Simulation summary

We ran DFT (LDA) on Au2PdSn in #225 and found that its density of electronic states g(E) within roughly 0.2 eV on either side of the Fermi level is 0.454 states/eV per atom and its mean magnitude of the group velocity on the Fermi surface is 7.687 10⁵ m/s.

We ran DFT-PBEsol on Ba2H3NO6 in #189 (+3.6% isotropic strain within the (0001) plane) and found that its mean atomic volume is 13.5 Å^3/atom. In experiments on unstrained Ba2H3NO6 (P-62m), the volume is 13.09 Å³/atom (150 K, diffraction).

When low quartz (silica) (-2.4% isotropic strain within the (0001) plane) is calculated with DFT-PBEsol (remark: doubtful), the harmonic mean of the directional hole effective masses is 3.414 m_e.

We ran LAK on MoVP2F2 in P-6m2 and found that its magnetic moment per atom is 0.10 μB per atom.

When ordered Sn0.25Si0.75O2 in #71 (+3% isotropic strain within the (010) plane) is calculated with r2SCAN+D3(BJ)-ATM, the strain energy is 31.64 meV atom⁻¹ and the half-trace of the in-plane stress tensor (compression negative) is 18.06 GPa.

When Ga2TiO5 in #15 (ε_[010] = -0.8%, uniaxial) is calculated with DFT-PBE, the mean atomic volume is 10.5 Å^3/atom.

We ran DFT-PBEsol on Pb2ZrSnO6 in #38 and found that its electron effective mass m* is 0.33 m_e.

When TaSiC2 in #156 is calculated with revPBE, the density of electronic states g(E) within roughly 0.2 eV on either side of the Fermi level is 0.209 states/eV per atom.

We ran WC on perovskite potassium zinc fluoride and found that its polycrystalline Poisson's ratio ν (Hill average) is 0.302, its polycrystalline longitudinal sound velocity is 5.635 km s⁻¹, its polycrystalline shear wave velocity is 2.998 km s⁻¹ and its Debye temperature from elastic constants is 420.5 K. When it is measured, the Poisson's ratio is 0.289 (perovskite, 295 K, Hill average of measured single-crystal constants, ultrasonic pulse), the longitudinal speed of sound is 5.733 km/s (cubic perovskite, 295 K, isotropic Hill average of measured single-crystal elastic constants, ultrasonic pulse), the transverse speed of sound is 3.121 km/s (perovskite, 295 K, Hill average of measured single-crystal constants, ultrasonic pulse) and the Debye temperature is 437 K (from elastic constants, quoted as experimental).

We ran PBE+D3(BJ) on PtNiSe2 in #160 and found that its theoretical band-gap energy is 0.00 eV.

We ran DFT-PBE on Pb3ZrTi2S9 in #164 and found that its D_calc is 5.118 g cm⁻³, its mean nearest-neighbor separation is 2.518 Å, its cell parameter a is 6.874 Å, its lattice parameter c is 8.699 Å and its ⟨d⟩ from the S site to its 2 NNs is 2.464 Å.

When TiSiO4 (titanium orthosilicate) in #65 (-2.25% isotropic strain within the (010) plane) is calculated with DFT-PBEsol (remark: without LO-TO splitting), the highest Γ-point phonon frequency is 896 1/cm.

When FePt2Mn in Pmmm (-2% uniaxial strain along [010]) is calculated with DFT-PBEsol, the magnetic moment per atom is 0.00 μB per atom.

When MnPd2Sb in #225 (in the unit cell of MnCo2Sb) is calculated with PW91, the theoretical band-gap energy is 0.00 eV.

We ran PW91 on Ba2Sb in #139 and found that its theoretical band-gap energy is 0.00 eV.

When BaSrF4 in P4/mmm is calculated with TPSS, the E_f is -3.89 eV per atom.

We ran PBE0 on ordered Ga0.75Al0.25As in #156 (ε_[0001] = +2.4%, uniaxial) and found that its theoretical band-gap energy is 1.86 eV. Measurements on Ga0.75Al0.25As (alloy, F-43m) find a band gap of 1.81 eV (film, 300 K, direct, reflectivity).

When BaSrBi4O12 in #10 (in the unit cell of BaSrSb4O12) is calculated with DFT-PBEsol, the mean nearest-neighbor separation is 2.119 Å and the ⟨d⟩ from the Bi site to its 6 NNs is 2.073 Å.

We ran rev-vdW-DF2 on SnO (tin monoxide) in #36 and found that its mean atomic volume is 18.0 Å^3/atom. Experimentally, it has a volume of 19.88 Å³/atom (diffraction).

When NiFe9 in P-6m2 is calculated with EAM (force field), the bulk elastic modulus is 110 GPa.

We ran DFT-PBE on a sheet of GeMoTe3 and found that its theoretical band-gap energy is 0.00 eV.

When T2-W5B2Si is calculated with SevenNet-l3i5 (machine-learned potential), the single-crystal elastic constant C44 is 146.8 GPa, the polycrystalline Poisson's ratio ν (Hill average) is 0.362, the polycrystalline longitudinal sound velocity is 5.478 km s⁻¹, the polycrystalline shear wave velocity is 2.546 km s⁻¹ and the Debye temperature from elastic constants is 363.9 K. Measurements on it find a Debye temperature of 470 K (calorimetric, low-temperature heat capacity).

When ordered GaP0.5Sb0.5 in #160 (+1% isotropic strain within the (0001) plane) is calculated with DFT-PBE, the mean atomic volume is 25.7 Å^3/atom.

When ZrSn2HfO8 in #82 is calculated with DFT-PBE, the theoretical band-gap energy is 2.96 eV.

We ran DFT-PBE on Hf2NbVGa12 in #99 and found that its maximum local spin moment is 1.240 Bohr magnetons.

We ran revPBE+D3 on rock-salt CsCl in Fm-3m (+2% uniaxial strain along [110]) and found that its mean atomic volume is 46.2 Å^3/atom. In the lab, unstrained CsCl (Fm-3m) shows a volume of 43.24 Å³/atom (diffraction).

When Zn4SiGe3N8 in #1 (uniaxially strained by +2.4% along [010], zero transverse strain) is calculated with DFT-PBE, the harmonic mean of the directional hole effective masses is 1.262 m_e, the strain energy is 4.876 meV atom⁻¹ and the axial stress under uniaxial loading (tensile positive) is 5.337 GPa.

When Sc3AlB2N6 in Cm is calculated with PET-MAD-S 1.6 (machine-learned potential), the lowest optical-branch frequency at the BZ center (negative for an imaginary mode) is -449.9 1/cm.

We ran DFT-PBEsol on VPtNi in Imm2 and found that its mean atomic volume is 12.6 Å^3/atom.

When Ag2CuSn in #156 (P = 5 GPa) is calculated with DFT-r2SCAN, the volumetric change is -5.026 %.

We ran WC on TaTiO4 in #65 and found that its density of electronic states g(E) within roughly 0.2 eV on either side of the Fermi level is 0.532 states/eV per atom, its spin polarization ratio near the Fermi energy is 50.53 % and its maximum local spin moment is 0.457 Bohr magnetons.

When Fe5Hg3Ge2 in #63 is calculated with DFT-PBE, the cell parameter a is 4.110 Å, the b is 12.32 Å and the lattice parameter c is 12.73 Å.